Simulation summary

At the r2SCAN+D3(BJ) level, beta-indium monoselenide (space group P63/mmc, hexagonal) shows a theoretical band gap of 0.80 eV. In experiments on it, the band gap is 1.28 eV.
According to PBEsol+D3, rock-salt AgCl (space group Fm-3m) has a volume of 19.6 Å³/atom. Measurements on AgCl (Fm-3m) find a volume of 21.33 Å³/atom (diffraction).
At the GFN1-xTB (tight binding) level, Ga2AlAs3 (space group Cm) (Cm order with 44% unlike pairs) shows a volume of 23.2 Å³/atom.
According to DFT (PBE), CaGe (space group Cmcm, orthorhombic) has a volume of 25.1 Å³/atom.
According to GFN1-xTB (tight binding), GeSi7C8 (space group Pm) (on the lattice of SnSi7C8) has a mean electron mass of 0.55 m_e.
According to hybrid DFT (HSE06), 2H-AuAlO2 (space group P63/mmc, hexagonal) has a theoretical band gap of 1.73 eV.
According to DFT (PBEsol), PdNi3Ge4 (space group Pm, monoclinic) has a shortest distance from Ni to its first shell of neighbours of 2.298 Å and a longest distance from Ni to its first shell of neighbours of 2.862 Å.
According to DFT (PBEsol), WGe2 (space group I4/mmm) (at 1.5 GPa) has a change in volume of -0.767 %.